First-principles data

Within rigid-ion Morse (force field), Ba3SrO4 (space group Pm-3m) is found to have a mean atomic volume of 19.9 Å^3/atom. Within Stillinger-Weber (force field), Cd5S2SeTe2 (space group R3m) ((0001) plane strained biaxially by +1%) is found to have a mean atomic volume of 29.2 Å^3/atom. PbRu2SnO6 (space group P4/mmm) was studied in LDA (remark: doubtful: the cell isn't fully relaxed), where its mean atomic volume equals 11.9 Å^3/atom. Si2GeSn (space group Pmm2) was studied in LDA, where its mean atomic volume equals 23.4 Å^3/atom. Within LDA, Ge2In2O5 (space group P-3m1) is found to have a mean atomic volume of 13.0 Å^3/atom. Ta3Nb3C4N2 (space group Pm) (uniaxial strain ε = +4.5% along [001]) was studied in PBE, where its mean atomic volume equals 12.2 Å^3/atom. Within PBE, InGa3P4 (space group R3m) is found to have a mean atomic volume of 22.2 Å^3/atom. HfZr2TiN4 (space group Cmme) was studied in PET-MAD-S 1.6 (machine-learned potential), where its mean atomic volume equals 11.4 Å^3/atom. Cd2SeTe (space group P-4m2) was studied in PET-MAD-S 1.6 (machine-learned potential), where its mean atomic volume equals 32.0 Å^3/atom. In the lab, Ag (P63/mmc) shows a volume of 17.81 Å³/atom (diffraction). Within EAM (force field), hexagonal close-packed Ag (initial structure: hcp) is found to have a mean atomic volume of 17.1 Å^3/atom. InGaSe3 (space group C2/m) was studied in PBEsol, where its mean atomic volume equals 24.4 Å^3/atom. Ca3Zr3Sn2C2 (space group P-4m2) was studied in SevenNet-0 (machine-learned potential), where its mean atomic volume equals 21.0 Å^3/atom. CuMnP (space group P4/nmm) (uniaxial strain ε = -2.4% along [100]) was studied in MACE-MPA-0 (machine-learned potential), where its mean atomic volume equals 11.6 Å^3/atom. Pb2SnTiO6 (space group P4mm) was studied in PBEsol, where its mean atomic volume equals 13.0 Å^3/atom. Within PBEsol, RuNi (space group P4/mmm) is found to have a mean atomic volume of 11.9 Å^3/atom. SnGe5N8 (space group F-43m) (uniaxial strain ε = -0.8% along [001]) was studied in PBE, where its mean atomic volume equals 10.8 Å^3/atom. Within LDA, SiSSe (space group P3m1) is found to have a mean atomic volume of 19.0 Å^3/atom. Experiment gives AsS (P21/c) a volume of 24.96 Å³/atom (293 K, diffraction). AsS (space group Fm-3m) was studied in LDA, where its mean atomic volume equals 18.0 Å^3/atom. Measurements on unstrained CuInO2 (R-3m) find a volume of 13.60 Å³/atom (diffraction). Within PBE, CuInO2 (space group P3m1) ((0001) plane strained biaxially by -1.5%) is found to have a mean atomic volume of 14.2 Å^3/atom. Within LDA, Cu3SSe2 (space group P4/nmm) is found to have a mean atomic volume of 16.8 Å^3/atom. Within PBE, Na6AsPO8 (space group P23) (P = 5 GPa) (remark: doubtful: the cell isn't fully relaxed) is found to have a mean atomic volume of 13.0 Å^3/atom. Pb2TiNbO6 (space group P4/mmm) was studied in MACE-MPA-0 (machine-learned potential), where its mean atomic volume equals 13.3 Å^3/atom. Measurements on unstrained SrCu2B2O6 (I4/mcm) find a volume of 12.25 Å³/atom (diffraction). Within PBE, SrCu2B2O6 (space group I4/mcm) (+3% biaxial strain in the (100) plane) (remark: not the ground state) is found to have a mean atomic volume of 13.6 Å^3/atom. Within PBEsol, MgCdZn2O4 (space group Amm2) (uniaxial strain ε = -1.6% along [010]) is found to have a mean atomic volume of 13.4 Å^3/atom.